Computed values

Formula	Symmetry	System	Functional	Result	measured
SnSi2O6	C222, no. 21	-	PBE	lattice constant a 5.239 Å; lattice constant b 9.622 Å; lattice constant c 5.913 Å; density 3.018 g/cm³; mean distance to the nearest neighbour 1.661 Å; shortest distance from O to its first shell of neighbours 1.622 Å	-
Sn2Ge5Si	P3m1	-	PBEsol	lattice constant a 4.141 Å; lattice constant c 13.62 Å; density 5.163 g/cm³; mean distance to the nearest neighbour 2.498 Å	-
CdHfP2	R3m	at 1 GPa	PBE	lattice constant a 4.251 Å; lattice constant c 19.45 Å; density 5.773 g/cm³; mean distance to the nearest neighbour 2.477 Å; mean distance from the Cd site to its 4 nearest neighbours 2.581 Å	-
Mn2Fe2N	Cmmm, no. 65	-2.25% [001] uniaxial strain	PBEsol	lattice constant a 5.678 Å; lattice constant b 6.510 Å; lattice constant c 2.692 Å; density 7.863 g/cm³; mean distance to the nearest neighbour 1.872 Å; shortest distance from Mn to its first shell of neighbours 1.928 Å	-
In2VPO8	Amm2, no. 38	(001) in-plane biaxial strain of +2.4%	r2SCAN	lattice constant a 6.907 Å; lattice constant b 5.679 Å; lattice constant c 8.073 Å; density 4.610 g/cm³; mean distance to the nearest neighbour 1.701 Å; shortest distance from In to its first shell of neighbours 2.078 Å	-
Ti2TaVO8	Cmm2	-	PBEsol	lattice constant a 6.511 Å; lattice constant b 6.549 Å; lattice constant c 5.931 Å; density 5.983 g/cm³; mean distance to the nearest neighbour 1.950 Å	-
In2GaAlO6	R3, no. 146	-	PBEsol	lattice constant a 5.236 Å; lattice constant c 13.76 Å; density 6.441 g/cm³; mean distance to the nearest neighbour 1.977 Å; shortest distance from Al to its first shell of neighbours 1.931 Å; longest distance from Al to its first shell of neighbours 1.966 Å	-
PbNbAsO6	P312, no. 149	-	PBE	lattice constant a 5.212 Å; lattice constant c 5.416 Å; density 6.138 g/cm³; mean distance to the nearest neighbour 1.970 Å	-
VWGe2Si2	P4/mmm	-1% biaxial strain in the (001) plane	r2SCAN	lattice constant a 3.200 Å; lattice constant c 7.994 Å; density 8.847 g/cm³; mean distance to the nearest neighbour 2.558 Å; shortest distance from Ge to its first shell of neighbours 2.606 Å; longest distance from Ge to its first shell of neighbours 2.783 Å	-
germanium carbide	Pm, no. 6	-1% [100] uniaxial strain	r2SCAN	lattice constant a 5.042 Å; lattice constant b 2.808 Å; lattice constant c 10.55 Å; density 5.650 g/cm³; mean distance to the nearest neighbour 1.797 Å; shortest distance from C to its first shell of neighbours 1.496 Å	-
disodium disilicate	P4/mmm, no. 123	-	PBE	lattice constant a 3.440 Å; lattice constant c 7.570 Å; density 3.377 g/cm³; mean distance to the nearest neighbour 1.888 Å; shortest distance from O to its first shell of neighbours 1.698 Å; longest distance from O to its first shell of neighbours 1.757 Å	Na2Si2O5 (monoclinic, P21/c): density = 2.6 g/cm³
ScBSe3	I-4m2, no. 119	-	PBE	lattice constant a 3.624 Å; lattice constant c 15.71 Å; density 4.710 g/cm³; mean distance to the nearest neighbour 2.323 Å; shortest distance from B to its first shell of neighbours 2.163 Å; longest distance from B to its first shell of neighbours 2.163 Å	-
rutile nickel difluoride	-	(001) in-plane biaxial strain of -1.2%	PBEsol	lattice constant a 4.581 Å; lattice constant c 3.078 Å; density 4.971 g/cm³; mean distance to the nearest neighbour 1.967 Å; shortest distance from Ni to its first shell of neighbours 1.967 Å; longest distance from Ni to its first shell of neighbours 1.997 Å	unstrained NiF2 (P42/mnm): a = 4.65, c = 3.084 Å (diffraction), density = 4.72 g/cm³ (pycnometry in benzene)
Sn2GeTe3	P-3m1, no. 164	-1% [0001] uniaxial strain	PBE	lattice constant a 4.437 Å; lattice constant c 10.81 Å; density 6.243 g/cm³; mean distance to the nearest neighbour 3.108 Å; shortest distance from Te to its first shell of neighbours 3.037 Å; longest distance from Te to its first shell of neighbours 3.183 Å	-
TiVSi4	Amm2, no. 38	-	PBEsol	lattice constant a 3.551 Å; lattice constant b 3.453 Å; lattice constant c 13.01 Å; density 4.396 g/cm³; mean distance to the nearest neighbour 2.467 Å	-
Sc4InN5	R-3m	+2% biaxial strain in the (0001) plane	r2SCAN	lattice constant a 3.282 Å; lattice constant c 38.80 Å; density 5.018 g/cm³; mean distance to the nearest neighbour 2.285 Å; shortest distance from In to its first shell of neighbours 2.333 Å; longest distance from In to its first shell of neighbours 2.333 Å	-
ordered Hf0.5Ti0.5O2	Pc, no. 7	(010) in-plane biaxial strain of -1%	PBEsol	lattice constant a 4.792 Å; lattice constant b 5.322 Å; lattice constant c 4.927 Å; density 7.706 g/cm³; mean distance to the nearest neighbour 1.909 Å; shortest distance from Ti to its first shell of neighbours 1.828 Å	unstrained Hf0.5Ti0.5O2 (Pbcn): density = 7.21 g/cm³
Ba2TiPbO6	Amm2, no. 38	-	r2SCAN	lattice constant a 8.159 Å; lattice constant b 5.951 Å; lattice constant c 6.013 Å; density 7.118 g/cm³; mean distance to the nearest neighbour 2.131 Å	-
Tm6Ni2Sb	Immm	-	PBE	lattice constant a 9.106 Å; lattice constant b 9.590 Å; lattice constant c 10.06 Å	-
Ru2Cu5Al5	R3, no. 146	(0001) in-plane biaxial strain of +2%	PBE	lattice constant a 4.779 Å; lattice constant c 25.39 Å; density 6.497 g/cm³; mean distance to the nearest neighbour 2.538 Å; shortest distance from Ru to its first shell of neighbours 2.503 Å; longest distance from Ru to its first shell of neighbours 2.796 Å	-
ordered Ga0.5Al0.5N	Pmn21, no. 31	-	PBEsol	lattice constant a 3.146 Å; lattice constant b 5.447 Å; lattice constant c 5.093 Å; density 4.745 g/cm³; mean distance to the nearest neighbour 1.902 Å	-
Li2NbOsO6	R3, no. 146	(0001) in-plane biaxial strain of -1.6%	PBE	lattice constant a 5.085 Å; lattice constant c 13.90 Å; density 6.289 g/cm³; mean distance to the nearest neighbour 1.960 Å; shortest distance from Nb to its first shell of neighbours 1.959 Å; longest distance from Nb to its first shell of neighbours 2.022 Å	-
LiICl2	R-3m, no. 166	at 1.5 GPa	PBE+D3(BJ)	lattice constant a 6.311 Å; lattice constant c 9.592 Å; density 3.083 g/cm³; mean distance to the nearest neighbour 2.329 Å; shortest distance from Li to its first shell of neighbours 2.261 Å; longest distance from Li to its first shell of neighbours 2.261 Å	-
Cd2ZnTe3	P3m1, no. 156	(0001) in-plane biaxial strain of -1.2%	PBE	lattice constant a 4.518 Å; lattice constant c 11.35 Å; density 5.571 g/cm³; mean distance to the nearest neighbour 2.759 Å; shortest distance from Cd to its first shell of neighbours 2.821 Å; longest distance from Cd to its first shell of neighbours 2.855 Å	-
RbNi4Sn6	Fddd, no. 70	-	PBE	lattice constant a 8.193 Å; lattice constant b 9.733 Å; lattice constant c 23.12 Å	-
Ti2TaHfSi4	Pmmm, no. 47	(001) in-plane biaxial strain of +1%	PBEsol	lattice constant a 3.673 Å; lattice constant b 4.461 Å; lattice constant c 7.496 Å; density 7.674 g/cm³; mean distance to the nearest neighbour 2.611 Å; shortest distance from Hf to its first shell of neighbours 2.650 Å	-
bcc elemental iron	Im-3m, no. 229	-	PBE	lattice constant a 2.829 Å; density 8.194 g/cm³; mean distance to the nearest neighbour 2.450 Å	a = 2.866 Å (bcc, 293 K, high-purity iron), density = 7.8 g/cm³ (99.98% pure)
Si2GeO6	C222, no. 21	at 10 GPa	r2SCAN	lattice constant a 5.012 Å; lattice constant b 8.572 Å; lattice constant c 5.632 Å; density 3.085 g/cm³; mean distance to the nearest neighbour 1.599 Å; shortest distance from Si to its first shell of neighbours 1.581 Å	-
Ge2PBr	-	freestanding sheet	PBE	lattice constant a 3.780 Å; lattice constant b 4.611 Å; mean distance to the nearest neighbour 2.505 Å; height between the outermost atoms 8.652 Å; shortest distance from Ge to its first shell of neighbours 2.422 Å; longest distance from Ge to its first shell of neighbours 2.969 Å	-
ordered AgCl0.5Br0.5	R-3m, no. 166	(0001) in-plane biaxial strain of +1.5%	PBE	lattice constant a 4.115 Å; lattice constant c 19.33 Å; density 5.819 g/cm³; mean distance to the nearest neighbour 2.854 Å; shortest distance from Cl to its first shell of neighbours 2.837 Å; longest distance from Cl to its first shell of neighbours 2.837 Å	-
PtSeTe	P3m1, no. 156	at 1.5 GPa	PBE+D3(BJ)	lattice constant a 3.911 Å; lattice constant c 4.837 Å; density 10.41 g/cm³; mean distance to the nearest neighbour 2.602 Å; shortest distance from Se to its first shell of neighbours 2.579 Å; longest distance from Se to its first shell of neighbours 2.579 Å	-
TaWSe2Te2	P3m1, no. 156	(0001) in-plane biaxial strain of +1.5%	PBE+D3(BJ)	lattice constant a 3.479 Å; lattice constant c 26.31 Å; density 9.370 g/cm³; mean distance to the nearest neighbour 2.654 Å; shortest distance from W to its first shell of neighbours 2.565 Å; longest distance from W to its first shell of neighbours 2.726 Å	-